{"compound": "rhabdophane-type LaPO₄", "method": "r²SCAN", "K_0 [GPa]": 98, "expt.": "LaPO4 (monazite, P21/c): bulk modulus = 99 GPa"}
{"compound": "VNi₇As₂", "space_group": "I4/mmm", "method": "r²SCAN", "K_0 [GPa]": 185}
{"compound": "Li₇P₃S₁₁", "space_group": "P1̄", "method": "r²SCAN", "K_0 [GPa]": 25}
{"compound": "Ag₃TaF₈", "space_group": "C2/c", "method": "r²SCAN", "K_0 [GPa]": 56}
{"compound": "Mn₅Co₄Ru", "space_group": "P4/mmm", "method": "r²SCAN", "K_0 [GPa]": 200}
{"compound": "LaYO2(CN2)", "space_group": "P3m1", "method": "r²SCAN", "K_0 [GPa]": 115}
{"compound": "C16H24Cl2N2O4", "space_group": "P-1", "method": "r2SCAN+rVV10", "K_0 [GPa]": 18}
{"compound": "Mg₂AgAl₃", "space_group": "R3̄m", "method": "r²SCAN", "K_0 [GPa]": 74}
{"compound": "La₂IrAuGa", "space_group": "P2₁/m", "method": "r²SCAN", "K_0 [GPa]": 66}
{"compound": "RbBS2", "space_group": "R-3c", "method": "r2SCAN+rVV10", "K_0 [GPa]": 19}
{"compound": "VPd₆Pt₂", "space_group": "Fmmm", "method": "r²SCAN", "K_0 [GPa]": 211}
{"compound": "Sm3Ir4Sn13", "space_group": "Pm-3n", "method": "r²SCAN", "K_0 [GPa]": 99}
{"compound": "Sr₂Mn(BO₃)₂", "space_group": "C2/m", "method": "r2SCAN+U", "K_0 [GPa]": 107}
{"compound": "Ba₁₁Cd₆Sb₁₂", "space_group": "C2/m", "method": "r2SCAN+rVV10", "K_0 [GPa]": 35}
{"compound": "AgBiGe₂S₆", "space_group": "C2/c", "method": "r²SCAN", "K_0 [GPa]": 46}
{"compound": "Sr₂InGaO₅", "space_group": "Cmc2₁", "method": "r²SCAN", "K_0 [GPa]": 110}
{"compound": "Mn₂Ga₅", "space_group": "P4/mbm", "method": "r²SCAN", "K_0 [GPa]": 86}
{"compound": "VO₂", "space_group": "P1", "method": "r2SCAN+U", "K_0 [GPa]": 156, "expt.": "VO2 (monoclinic M1, P21/c): bulk modulus = 194 GPa (single crystal, 300 K, single-crystal XRD equation of state)"}
{"compound": "CrAlGe", "space_group": "Fdd2", "method": "r²SCAN", "K_0 [GPa]": 86}
{"compound": "C₆H₄AgN₃O₃", "space_group": "P1̄", "method": "r2SCAN+rVV10", "K_0 [GPa]": 29}
{"compound": "BaGeOF4", "space_group": "Pbcm", "method": "r²SCAN", "K_0 [GPa]": 70}
{"compound": "FeSeO4", "space_group": "Cmcm", "method": "r2SCAN+U", "K_0 [GPa]": 66}
{"compound": "Sc₂Ni₇", "space_group": "P6₃/mmc", "method": "r²SCAN", "K_0 [GPa]": 170}
{"compound": "CaCo₂(PO₄)₂", "space_group": "C2/c", "method": "r2SCAN+U", "K_0 [GPa]": 90}